Compound & Symmetry & Case & experimental value & Method & Remark & Result \\
\hline
CrTe$_2$ & - & ultrathin sheet, uniaxial Δa/a$_0$ = +1.6%, with a the shortest lattice vector & - & DFT (LDA) & - & work function 5.34 eV \\
Hf$_2$RuN$_3$ & I4/mmm & - & - & WC & - & theoretical band gap 0.00 eV \\
ScInN$_2$ & R3m & - & - & DFT-PBE & - & energy of formation -0.75 eV/atom \\
Li$_2$TaNbO$_6$ & R3 & - & - & PBEsol0 & - & theoretical band gap 5.72 eV \\
La2NiO4 & Cmce & - & volume 13.47 Å³/atom (diffraction) & DFT-PBE & not the ground state & volume 13.7 Å³/atom \\
elpasolite Rb$_2$NaNiF$_6$ & - & - & - & DFT-r2SCAN & - & net moment 0.10 μB/atom \\
CsPbClBr$_2$ & P4/mmm & - & - & DFT (LDA) & - & volume 37.6 Å³/atom \\
HgZnSe2 & P3m1 & -1.6% biaxial strain in the (10-10) plane & - & DFT-r2SCAN & - & energy relative to the unstrained cell 3.767 meV/atom; mean in-plane stress, positive in tension -1.408 GPa \\
rhombohedral Al4C3 & R-3m & -1% uniaxial strain along [0001] & unstrained Al4C3 (R-3m): volume 11.42 Å³/atom (diffraction) & DFT-PBEsol & - & volume 11.4 Å³/atom \\
Ru & - & - & a = 2.706, c = 4.282 Å (close-packed hexagonal), density 12.44 g/cm³ & DFT-PBEsol & - & lattice constant a 2.688 Å; lattice constant c 4.249 Å; density 12.62 g/cm³; mean distance to the nearest neighbour 2.631 Å; shortest distance from Ru to its first shell of neighbours 2.631 Å; longest distance from Ru to its first shell of neighbours 2.688 Å \\
Sn$_3$Ge$_4$Si$_3$ & Cm & - & - & MACE-MPA-0 (machine-learned potential) & - & lowest optical phonon at the zone centre (negative if imaginary) 48.27 cm⁻¹ \\
Ag$_2$VAsO$_6$ & P-1 & - & - & PBE+U & - & net moment 0.00 μB/atom \\
Li$_2$VNbO$_6$ & P4/m & - & - & DFT-PBEsol & - & lowest optical phonon at the zone centre (negative if imaginary) -529.9 cm⁻¹ \\
Hf2GeSiO8 & I-4 & - & - & mBJ & doubtful & hole mass (harmonic mean over directions) 1.772 m_e \\
CoNiGeSi & Pmmm & - & - & MACE-MPA-0 (machine-learned potential) & - & energy of formation -0.15 eV/atom \\
GaAlNP & P3m1 & - & - & PBE+D3(BJ) & - & energy of formation -0.46 eV/atom \\
LiAsI4 & C2/m & - & - & DFT (LDA) & - & theoretical band gap 1.31 eV \\
NaAgNb$_2$O$_6$ & R3 & - & - & WC & doubtful: it includes the strain energy of another functional's geometry & energy of formation -2.25 eV/atom \\
MgSO$_4$ & F-43m & 1.5 GPa & MgSO4 (Pnma) at ambient pressure: volume 11.39 Å³/atom (300 K, diffraction) & DFT-PBEsol & - & volume 19.6 Å³/atom \\
ScSbSeTe2 & R3m & -1% biaxial strain in the (0001) plane & - & PBE+D3(BJ) & doubtful & density of states within about 0.2 eV of the Fermi level 0.027 states/eV per atom \\
Mg2Cd3Hg3Se8 & P222 & - & - & PET-OMAD-S+D3(BJ) (machine-learned potential) & - & volume 27.0 Å³/atom \\
SnSSe & P21/m & -0.8% biaxial strain in the (100) plane & - & PBE+D3(BJ) & - & energy relative to the unstrained cell 1.300 meV/atom; mean in-plane stress, positive in tension -1.074 GPa \\
1T-PdTe$_2$ & - & 1.5 GPa & - & DFT-PBE & - & density of states within about 0.2 eV of the Fermi level 0.487 states/eV per atom; mean Fermi velocity 6.609 10⁵ m/s \\
TaNbC2 & R-3m & - & - & DFT-PBEsol & - & energy of formation -0.66 eV/atom \\